an optimally tuned hybrid with spin-orbit coupling predicts that Ba2Sc2O5 (No. 55) has a calculated energy band gap of 4.9 eV.
r2SCAN meta-GGA predicts that Ta4C3 (No. 12) has a net magnetization of 0.0 μB/atom.
r²SCAN+U predicts that Ba8Mn8O21 (No. 6) has a largest atomic magnetic moment of 3.19 μ_B, a magnetization of 0.00 T and an energy change from FM to the most stable non-FM ordering of -71 meV per magnetic atom.
r2SCAN meta-GGA gives Zr2TlIn (P4/mmm) a calculated density of 9.38 g/cm^3, an E_hull (compound itself excluded from the hull) of 7 meV per atom, a cohesive energy per atom of 4.26 eV per atom and an electronic DOS g(EF) of 0.58 per eV per atom.
AMSET (on HSE06's bands) gives K2PdBi2 (No. 63) a μe in the photodiode of 132.0 cm² V⁻¹ s⁻¹ and a mobility μp of holes in the photodiode material of 86.1 cm² V⁻¹ s⁻¹.
r2SCAN meta-GGA gives Li5Au6Ge (No. 71) a G of 17 GPa and a Young's modulus E of 46 GPa.
AMSET without the carriers' screening of phonons (r²SCAN's bands fitted to HSE06's, with spin-orbit coupling) gives BiAsTe3 (No. 11) a ratio of POP to total scattering rate for electrons in the pristine crystal at T = 900 K of 92 %, a thermoelectric power factor (PF) anisotropy ratio, best/worst axis, with electron doping optimised for the best axis (AMSET, T = 900 K) of 3.8, an AMSET power factor at 900 K and optimal electron doping along the most favourable axis of 20.1 μW/(cm K²), an n-type electrical conductivity from AMSET at a carrier density of 10¹⁹ cm⁻³ and T = 900 K of 90 S/cm and an electron mobility at n = 10¹⁹ cm⁻³ and 900 K (AMSET) of 18 cm² V⁻¹ s⁻¹.
In experiments on Ba2YInSe5 (Cmc21), the band gap is 2.31 eV (powder, diffuse reflectance). HSE06 hybrid DFT predicts that Ba2YInSe5 (No. 36) has a calculated minimum direct band gap of 2.04 eV.
r2SCAN meta-GGA predicts that the (201) VO surface (No. 59) has a surface formation energy of 1.9 J m⁻².
r2SCAN meta-GGA gives TbNiIn2 (No. 63) a r2SCAN plasma frequency of 3.68 eV, a ρ(300 K) for 8 nm × 8 nm wire from r2SCAN of 30.8 μΩ·cm, a Ziman resistivity ρe-ph at T = 77 K (r²SCAN) of 4.99 μΩ·cm, an electron momentum relaxation time at 300 K (Drude model) of 14.16 fs, a phonon-limited (1/ρ)(dρ/dT) at T = 300 K from r2SCAN of 0.348 % per K and a resistivity anisotropy ρ_max/ρ_min (r2SCAN) of 1.80.
HSE06 hybrid DFT predicts that KMgP (P4/nmm) has a calculated energy band gap of 2.5 eV.
r2SCAN meta-GGA gives La3BiO2 (I4/mmm) a net magnetization of 0.0 μB/atom.